DFT results

## ordered Sc₀.₃₇₅Al₀.₆₂₅N in #6
DFT-HSE06 results
computed minimum vertical band gap: 4.704 eV

## ordered CdSe₀.₅Te₀.₅ in #160, +2% biaxial strain parallel to (0001)
DFT-PBE results
computed minimum vertical band gap: 0.239 eV

## Ga₃Al₄P₂As₅ in #8, -2% biaxial strain parallel to (010)
r2SCAN+rVV10 results
computed minimum vertical band gap: 1.752 eV

## ordered CsTa₀.₅Nb₀.₅O₃ in #25, -2.4% biaxial strain parallel to (001)
DFT-PBE results
computed minimum vertical band gap: 2.586 eV

## anatase-type ZrO₂
DFT-HSE06 results
computed minimum vertical band gap: 5.794 eV
experimental value: ZrO2 (monoclinic, P21/c): smallest direct gap 5.3 eV (electron energy loss spectroscopy)

## LiBiO₃ in #167, cell parameters taken from LiNbO₃
PBE0@PBE results
computed minimum vertical band gap: 3.243 eV
experimental value: unstrained LiBiO3 (Pccn): band gap 1.63 eV

## TiSnS4 in P3m1
AM05 results
computed minimum vertical band gap: 0.536 eV

## ordered GaTe₀.₅Se₀.₅ in #187, -2% biaxial strain parallel to (0001)
PBE+D3(BJ) results
computed minimum vertical band gap: 0.608 eV
experimental value: GaTe0.5Se0.5 (alloy, monoclinic, C2/m): band gap 1.8 eV (nanostructure, photoluminescence)

## ordered Cd₀.₇₅Hg₀.₂₅Te in #6, under uniaxial strain of +1.5% in the [010] direction
HSE06@PBE results
computed minimum vertical band gap: 0.826 eV
experimental value: Cd0.75Hg0.25Te (alloy, F-43m): optical gap 1.15 eV (film, electrodeposited as x = 0.72, annealed at 300 C with Hg loss, optical absorption)

## AgMg2GaSe4 in Pmn21
HSE06@PBE results
computed minimum vertical band gap: 2.508 eV

## Sr2SeSO2 in Cc
GLLB-SC results
computed minimum vertical band gap: 2.551 eV

## Al3P2As in P3m1, +0.75% biaxial strain in the (10-10) plane
DFT (LDA) results
computed minimum vertical band gap: 2.222 eV